Calculations on UB in No. 63 with r2SCAN meta-GGA yield a magnetic moment of 0.00 μB per atom. Calculations on Tl2S in No. 147 with r2SCAN+rVV10 yield a density of 8.43 g/cm³, an energy above competing phases of -84 meV/atom and a cohesive energy of 3.01 eV/atom. Measurements on Tl2S (R-3) find a cohesive energy of 2.52 eV per atom (heats of formation). Measurements on Tl2S (carlinite, R-3) find a density of 8.39 g/cm³ (single crystal). Calculations on Ca5Ge3 in No. 140 with GGA-PBE yield a volume of 27.7 Å³ per atom. When Ca5Ge3 (I4/mcm) is measured, the volume is 27.69 Å³/atom (diffraction). Calculations on cubic Ti3Sb with GGA-PBE yield a magnetic moment of 0.00 μB per atom. With HSE06 hybrid DFT, we obtain for Po3O4Te2 in No. 166 a calculated least direct gap of 1.91 eV. Calculations on CsLa2Br4Cl in No. 140 with HSE06+D3 yield a volume of 30.8 Å³ per atom. Calculations on Li2MgCl4 in Imma with GGA-PBE yield a formation energy of -1.88 eV per atom. With r2SCAN+U, we obtain for LiFeMoO4Cl in No. 11 a formation energy of -1.91 eV per atom.